Computed values

Q: What does r²SCAN give for YNiAuZn intermetallic in R3m, No. 160 (under biaxial strain of +1.5% in the (0001) plane)?
A: The density of states within about 0.2 eV of the Fermi energy is 0.555 states/eV per atom, the avg. Fermi velocity v_F is 5.535 10⁵ m/s, the E_strain is 4.065 meV/atom and the mean in-plane stress (negative in compression) is 2.259 GPa.

Q: What does HSE12s give for stannite Cu2CdGeSe4 in I-42m (+1.6% uniaxial strain along [100], other dimensions held)?
A: The computed E_gap is 1.11 eV.
Experimentally, unstrained Cu2CdGeSe4 (α, stannite type, I-42m) has a band gap of 1.2 eV.

Task: estimate the PBEsol result for Ir5RhCo4 in Amm2.
Answer: magnetization M 0.42 μB per atom

Q: What does N12 give for inverse perovskite Sr3NSb?
A: The mean atomic volume is 27.2 Å³ per atom.

Q: What does optB86b-vdW give for ordered W0.2Mo0.8C in P-6m2, No. 187?
A: The density of states within about 0.2 eV of the Fermi energy is 0.207 states/eV per atom.

Q: What does LDA give for TiPdPb intermetallic in F-43m, No. 216 (remark: doubtful)?
A: The mean electronic dielectric constant ε_∞ is 25.72 and the static refractive index n(0) averaged over directions is 5.072.

Q: What does r²SCAN give for Ga2SbSe in P4/mmm?
A: The mean atomic volume is 22.1 Å³ per atom.

Task: estimate the HSE06 result for PdSe (palladium selenide) in P42/mmc, No. 131.
Answer: mean atomic volume 21.9 Å³ per atom
When PdSe (P42/mbc) is measured, the volume is 19.50 Å³/atom (153 K, diffraction).

Q: What does WC give for BaNiCuSi (barium nickel copper silicide) in P63mc, No. 186?
A: The density of states within about 0.2 eV of the Fermi energy is 0.551 states/eV per atom.

Task: estimate the PBEsol result for NbGa3 in I4/mmm.
Answer: minimum optical phonon frequency ω_min at the Γ point (imaginary modes negative) 88.96 cm⁻¹, phonon-limited basal-plane resistivity at room temperature 24.33 μΩ-cm, phonon resistivity ρ_ph parallel to c at room temperature 24.09 μΩ-cm, total EPC strength λ 0.123 and mean free path l_e of conduction electrons at room temperature 25.37 nm

Task: estimate the r²SCAN result for chlorargyrite (AgCl).
Answer: mean atomic volume 21.3 Å³ per atom
In the lab, AgCl (Fm-3m) shows a volume of 21.33 Å³/atom (diffraction).

Task: estimate the r2SCAN+D3(BJ) result for MgAgCl3 (magnesium silver chloride) in R-3, No. 148.
Answer: ε(0) 7.7

Task: estimate the HSE06 result for Zr2P (zirconium phosphide) in P4/nmm, No. 129.
Answer: mean atomic volume 18.4 Å³ per atom

Q: What does optB88-vdW give for Ti2Ru3Sb2 (titanium ruthenium antimonide) in R3m, No. 160?
A: The hole eff. mass (directional harmonic avg.) is 0.780 m₀.

Q: What does r²SCAN give for TiSe2 (titanium selenide) in Pbca, No. 61?
A: The mean atomic volume is 20.3 Å³ per atom.
In the lab, TiSe2 (P-3m1) shows a volume of 21.60 Å³/atom (diffraction).

Task: estimate the HSE06 result for AuAlS2 in I4/mcm (on the lattice of InAlS2).
Answer: density of states within about 0.2 eV of the Fermi energy 0.065 states/eV per atom

Task: estimate the SCAN result for zinc-blende MgSe (under biaxial strain of -2.25% in the (110) plane).
Answer: computed E_gap 3.29 eV
In the lab, unstrained MgSe (zinc blende, F-43m) shows a band gap of 4.05 eV (300 K).

Task: estimate the mTASK result for Li3CeBi2 in P-3m1.
Answer: magnetization M 0.17 μB per atom

Task: estimate the HISS result for NiAs-type NbS in P63/mmc, No. 194 (uniaxially strained by -2% along [1-100]).
Answer: minimum optical phonon frequency ω_min at the Γ point (imaginary modes negative) 157.2 cm⁻¹

Q: What does PET-OMat-S (machine-learned potential) give for CrNi3Zn2 in P4/mmm?
A: The minimum optical phonon frequency ω_min at the Γ point (imaginary modes negative) is 100.5 cm⁻¹.

Task: estimate the HISS result for ordered Sn0.5Si0.25Ge0.25O2 in I-4m2, No. 119 (remark: without LO-TO splitting).
Answer: highest Γ-point phonon frequency 998 cm⁻¹

Task: estimate the PBEsol result for Cs2SCl6 in Fm-3m, No. 225.
Answer: hole eff. mass (directional harmonic avg.) 2.438 m₀, Hill-averaged shear modulus G_H 6.60 GPa, E_Hill 16.71 GPa, second-order elastic constant C11 18.87 GPa and second-order elastic constant C12 8.38 GPa

Q: What does PBEsol give for PbCrF6 in R-3?
A: The formation energy from the elements is -2.43 eV/atom.

Task: estimate the r2SCAN+rVV10 result for RhRuAl2 in Fm-3m (on the lattice of RhCoAl2).
Answer: density of states within about 0.2 eV of the Fermi energy 0.235 states/eV per atom and avg. Fermi velocity v_F 9.509 10⁵ m/s